- hcp Y [P63/mmc, no. 194]: MACE-MPA-0 (machine-learned potential) average volume per atom 32.4 Å^3/atom; vs observed: volume 33.18 Å³/atom (diffraction)
- ErVS4 [I41/amd]: DFT (PBEsol) magnetic moment 0.49 Bohr magnetons per atom
- 1T-HfS2: rVV10 average volume per atom 22.7 Å^3/atom
- GdTaO4 [P2/c]: MACE-MPA-0 (machine-learned potential) ΔE_f -3.41 eV atom⁻¹